Within PET-OMat-S+D3(BJ) (machine-learned potential), monoclinic PbBa4SeI2 in P2/m ((001) in-plane biaxial strain of -4.5%, no out-of-plane cell relaxation) is found to have an energy relative to the unstrained cell of 27.68 meV/atom and a mean in-plane stress, positive in tension of -2.550 GPa.
Within DFT (r2SCAN), Ag2AlFeCl6I2 in P1 (spins ferromagnetic) is found to have a volume of 31.7 Å³/atom.
In the lab, unstrained SnCuNi2 (Fm-3m) shows a volume of 13.05 Å³/atom (diffraction). Within DFT (PBEsol), Heusler SnCuNi2 ((111) in-plane biaxial strain of -1%) is found to have a volume of 12.6 Å³/atom.
Within DFT (r2SCAN), rhombohedral Ni3PtBa2 in R-3m (+1% uniaxial deformation along [0001]) is found to have a density of states within about 0.2 eV of the Fermi level of 0.473 states/eV per atom, an energy relative to the unstrained cell of 0.460 meV/atom and a uniaxial stress, positive in tension of 0.715 GPa.
In the lab, unstrained HfO2 (phase not stated) shows a refractive index of 1.95 (infrared). orthorhombic HfO2 in Pmn21 (+1.12% shear, axes [100] and [010]) was studied in HSE06+BSE, where its binding energy of the lowest direct exciton equals 0.621 eV and its refractive index at 589 nm with excitons equals 2.235.
Within DFT (PBEsol), hexagonal Pt2Si (+2.25% shear, axes [0001] and [1-100]) is found to have a density of states within about 0.2 eV of the Fermi level of 0.203 states/eV per atom, an energy relative to the unstrained cell of 2.283 meV/atom and a shear stress of 2.261 GPa.
Within hybrid DFT (HSE06), SrMg2Ir4Si4 in I-42m (at 7.5 GPa) is found to have a density of states within about 0.4 eV of the Fermi level of 0.311 states/eV per atom.
Within DFT (PBEsol), rhombohedral TaBiBa2O6 is found to have a volume of 15.5 Å³/atom.